{"formula": "thortveitite-type lutetium disilicate", "case": "+2.25% [001]/[010] shear strain", "xc": "HSE06", "calculated smallest direct gap [eV]": 6.501, "ΔE vs. the undeformed cell [meV atom⁻¹]": 1.601, "shear stress component [GPa]": 1.807, "measured": "unstrained Lu2Si2O7 (C2/m): optical gap 7.15 eV (10 K, exciton peak in synchrotron VUV luminescence excitation)"}
{"formula": "C₆H₄F₈N₂O₆", "sg": "P-1", "xc": "HISS", "calculated smallest direct gap [eV]": 7.363}
{"formula": "Pb₄SbAsBr₂", "sg": "I-4m2", "case": "biaxially strained by +3% in the (001) plane", "xc": "HSE06", "remark": "doubtful: the gap is so narrow that the bands may be crossed or inverted", "calculated smallest direct gap [eV]": 0.336}
{"formula": "wurtzite zinc monosulfide", "sg": "P6₃mc", "xc": "LDA", "calculated smallest direct gap [eV]": 2.522, "measured": "band gap 3.91 eV (2H, 2 K, gap at Gamma)"}